DFT results

With r²SCAN, we obtain for Zn$_{5}$STe$_{4}$ (Imm2, orthorhombic) (remark: without LO-TO splitting) a highest optical phonon frequency at Γ of 294 cm-1. Calculations on Mg2Si (Fm-3m) (+3% biaxial strain in the (110) plane) with HSE (remark: without LO-TO splitting) yield a highest optical phonon frequency at Γ of 279 cm-1. In experiments on unstrained Mg2Si (Fm-3m), the highest zone-centre phonon is 267 cm⁻¹ (at 300 K). Calculations on Ga$_{3}$Fe$_{2}$Ti$_{3}$ (P$\bar{6}$2m, hexagonal) with MACE-MPA-0 (machine-learned potential) (remark: without LO-TO splitting) yield a highest optical phonon frequency at Γ of 225 cm-1. Calculations on Pd3CuAu2In6 (R-3) with r²SCAN (remark: without LO-TO splitting) yield a highest optical phonon frequency at Γ of 202 cm-1. With HISS, we obtain for Al3N2P (P3m1) (remark: without LO-TO splitting) a highest optical phonon frequency at Γ of 841 cm-1. With GGA-PBEsol, we obtain for CdRb$_{3}$H$_{5}$ (I4/mcm, tetragonal) (in the Cs$_{3}$CdH$_{5}$ lattice) (remark: without LO-TO splitting) a highest optical phonon frequency at Γ of 1363 cm-1. Calculations on In$_{2}$SeS (R3m, rhombohedral) with PET-OMAD-S (machine-learned potential) (remark: without LO-TO splitting) yield a highest optical phonon frequency at Γ of 212 cm-1. With GGA-PBEsol, we obtain for chalcopyrite ZnSiSb$_{2}$ (biaxial ε$_{∥}$ = +0.5%, (100) plane) (remark: without LO-TO splitting) a highest optical phonon frequency at Γ of 335 cm-1. With MACE-MPA-0 (machine-learned potential), we obtain for B$_{4}$NP$_{2}$As (Cm, monoclinic) (remark: without LO-TO splitting) a highest optical phonon frequency at Γ of 667 cm-1. With PET-OMat-S (machine-learned potential), we obtain for BaCo2Si2 (I4/mmm) (remark: without LO-TO splitting) a highest optical phonon frequency at Γ of 385 cm-1. Calculations on ZnBaBO$_{3}$F (P$\bar{6}$, hexagonal) with GGA-PBEsol (remark: without LO-TO splitting) yield a highest optical phonon frequency at Γ of 1240 cm-1. Calculations on ZnMg$_{5}$S$_{3}$Se$_{3}$ (R3, rhombohedral) with r²SCAN (remark: without LO-TO splitting) yield a highest optical phonon frequency at Γ of 338 cm-1.